DFT results

orthorhombic ZrPb2GeO6 (Amm2, #38), Amm2 ordered phase, 50% dissimilar pairs by vdW-DF-cx (remark: doubtful: it includes the strain energy of another functional's geometry) -> formation energy -2.1 eV per atom
Pt6GaAs (P4/mmm) by DFT-PBE -> volume 16 Å³ per atom
Mg2Cd2P2BrCl (C2) by PBEsol+D3(BJ) (remark: doubtful: it includes the strain energy of another functional's geometry) -> formation energy -0.6 eV per atom
Ga6PAs5 (P3m1) by DFT-HSE06 -> calculated smallest direct gap 1.580 eV
trigonal ZnCdSe2 (P3m1, #156) by DFT (LDA) -> formation energy -0.5 eV per atom
anatase-type ZrO2, +3% [001] uniaxial strain, lateral dimensions fixed by HSE06@PBE -> calculated smallest direct gap 6.147 eV [measured: unstrained ZrO2 (monoclinic, P21/c): smallest direct gap 5.3 eV (electron energy loss spectroscopy)]
wüstite (FeO) by DFT-PBEsol -> density of states within about 0.2 eV of the Fermi level 0.644 states/eV per atom, mean Fermi velocity 3.162 10⁵ m/s, spin polarisation near the Fermi level -97.87 %, largest spin moment on one atom 3.589 μB [measured: ordered moment 4.03 μB (for Fe, for the composition Fe₀.₉₉O, at 8 K, by neutron diffraction, on a powder)]
layered NbLiO2, (11-20)-plane biaxial strain: +1% by DFT-PBEsol (remark: without LO-TO splitting) -> highest zone-center phonon frequency 696 cm⁻¹
WMoAl10 (P312), -0.75% uniaxial strain along [1-100] by DFT (LDA) -> volume 15 Å³ per atom
Ag2PbSnSe4 (I-4), +1.12% shear strain between [110] and [001] by PET-OMat-S (machine-learned potential) -> energy relative to the unstrained cell -0.226 meV/atom, shear stress -0.072 GPa
trigonal MoSnSSe3 (P3m1, #156) by DFT-r2SCAN (remark: doubtful: it includes the strain energy of another functional's geometry) -> formation energy -0.3 eV per atom
cubic SnAlNiMn (F-43m, #216) by PET-OMat-S (machine-learned potential) -> elastic constant C11 47.05 GPa, elastic constant C12 105.3 GPa, elastic constant C44 23.32 GPa
tetragonal Co2La2O3Se2 (I4/mmm, #139), ↑↓↑↓ spin stacking of (101) planes by DFT (LDA) -> largest spin moment on one atom 1.322 μB [measured: Co2La2O3Se2 (I4/mmm): ordered moment 3.29 μB (for Co, neutron powder diffraction)]
MgHfAs2 (I-42d) by rVV10 -> hole mass (harmonic mean over directions) 1.322 m_e
orthorhombic TiSnBa2O6 (Pmm2, #25) by DFT-r2SCAN -> calculated smallest direct gap 2.757 eV
ZnGeN2 (P-6m2) by PBE+D3(BJ) (remark: without LO-TO splitting) -> highest zone-center phonon frequency 659 cm⁻¹ [measured: ZnGeN2 (Pna21): highest zone-centre phonon 785.9 cm⁻¹ (single crystal, polarized micro-Raman)]
Re2S3Se (P3m1) by DFT (LDA) -> formation energy -0.4 eV per atom
orthorhombic NbTiHf2N4 (Pmn2_1, #31), (001)-plane biaxial strain: -2% by PET-OMAD-S (machine-learned potential) -> volume 10 Å³ per atom
trigonal MoNb5C3B3 (P3m1, #156), at a pressure of 7.5 GPa by DFT-PBE -> volume 11 Å³ per atom
GeSn2N4 (Pm) by DFT-PBE (remark: doubtful) -> hole mass (harmonic mean over directions) 2.228 m_e
β-Ge3N4 (P63/m) by DFT-HSE06 -> calculated smallest direct gap 3.238 eV
trigonal Ni9PtFeMn (P3m1, #156) by PET-OMat-S (machine-learned potential) -> elastic constant C44 74.58 GPa, Poisson's ratio (Hill average) 0.297, longitudinal speed of sound in a polycrystal 5.543 km/s, transverse speed of sound in a polycrystal 2.976 km/s, elastic Debye temperature 438.2 K
orthorhombic Mo2WNi (Cmm2, #35), -0.8% strain applied along the [100] axis by EAM (force field) (remark: doubtful: it relaxed to a cell whose proportions differ from the given one's by over 8%) -> volume 15 Å³ per atom
Ge2Si2C (R3m) by PBE+D3(BJ) -> calculated band gap 0.0 eV